DFT results

At the r²SCAN level, ordered Ga0.5Al0.5P (P-4m2) (under biaxial strain of -0.5% in the (001) plane) (remark: without LO-TO splitting) shows a top zone-centre optical mode of 442 1/cm.
According to PET-OMat-S (machine-learned potential), B20 manganese silicide (P213) (under biaxial strain of +1.5% in the (001) plane) (remark: without LO-TO splitting) has a top zone-centre optical mode of 445 1/cm. Measurements on unstrained MnSi (P213) find a highest zone-centre phonon of 452 cm⁻¹ (single crystal, 17 K, Raman scattering).
At the r²SCAN level, Zn2BaN2 (P-3m1) (remark: without LO-TO splitting) shows a top zone-centre optical mode of 474 1/cm.
At the optPBE-vdW level, Heusler Pd2MnGe (remark: without LO-TO splitting) shows a top zone-centre optical mode of 188 1/cm.
According to HSE, ordered Cd0.5Hg0.25Mg0.25S (Pmm2) (remark: without LO-TO splitting) has a top zone-centre optical mode of 339 1/cm.
According to PET-OMAD-S (machine-learned potential), GaSc2N3 (P-3m1) (remark: without LO-TO splitting) has a top zone-centre optical mode of 647 1/cm.
At the GGA-PBEsol level, ordered GaP0.2As0.2Sb0.6 (R3m) (using the Al5PAsSb3 cell parameters) (remark: without LO-TO splitting) shows a top zone-centre optical mode of 336 1/cm.
According to PET-OMAD-S (machine-learned potential), TaNbAg3 (Cmcm) (remark: without LO-TO splitting) has a top zone-centre optical mode of 200 1/cm.
According to PET-OMat-S (machine-learned potential), MgGaNiRu (Pmmm) (remark: without LO-TO splitting) has a top zone-centre optical mode of 366 1/cm.
According to GGA-PBEsol, Cu3Mg2Ge (R-3m) (remark: without LO-TO splitting) has a top zone-centre optical mode of 308 1/cm.
According to PET-OMAD-S (machine-learned potential), PbY3C (Pm-3m) (remark: without LO-TO splitting) has a top zone-centre optical mode of 390 1/cm.
According to r²SCAN, BiSn2Cd2As3 (C2) (remark: without LO-TO splitting) has a top zone-centre optical mode of 216 1/cm.
At the r²SCAN level, monoclinic wolframite-type cupric tungstate (remark: not the ground state; without LO-TO splitting) shows a top zone-centre optical mode of 911 1/cm. When CuWO4 (P-1) is measured, the highest zone-centre phonon is 905.9 cm⁻¹ (single crystal, Raman scattering).
At the HISS level, Cu2Ir (P-3m1) (remark: without LO-TO splitting) shows a top zone-centre optical mode of 240 1/cm.
At the HSE level, Y3As2Bi (P-3m1) (under biaxial strain of -1.6% in the (0001) plane) (remark: without LO-TO splitting) shows a top zone-centre optical mode of 211 1/cm.
At the r²SCAN level, ordered Hg0.25Cd0.75Se0.5Te0.5 (Amm2) (remark: without LO-TO splitting) shows a top zone-centre optical mode of 166 1/cm.
At the HSEsol level, Sn3Ag2Sr (P6/mmm) (remark: without LO-TO splitting) shows a top zone-centre optical mode of 180 1/cm.
According to r²SCAN, Zn2MgSeTe2 (Imm2) ([100], [010] shear strain component = +2.25%) (remark: without LO-TO splitting) has a top zone-centre optical mode of 272 1/cm.
According to GGA-PBEsol, TlGaAg2O4 (P-3m1) (remark: without LO-TO splitting) has a top zone-centre optical mode of 637 1/cm.
At the r²SCAN level, Au3AgLi4Se4 (C2/m) (remark: doubtful: it relaxed to a cell whose proportions differ from the given one's by over 8%; without LO-TO splitting) shows a top zone-centre optical mode of 377 1/cm.
At the r²SCAN level, Ca2SnO4 (Pnma) (remark: without LO-TO splitting) shows a top zone-centre optical mode of 682 1/cm.
At the PET-OMAD-S (machine-learned potential) level, ordered HgSe0.375Te0.625 (P3m1) (remark: without LO-TO splitting) shows a top zone-centre optical mode of 163 1/cm.
At the r2SCAN+D3(BJ) level, Sb4S5 (P21) (under an applied pressure of 2 GPa) (remark: without LO-TO splitting) shows a top zone-centre optical mode of 361 1/cm.
According to r²SCAN, InLi2RbBr5Cl (P1) (under an applied pressure of 1 GPa) (remark: without LO-TO splitting) has a top zone-centre optical mode of 296 1/cm.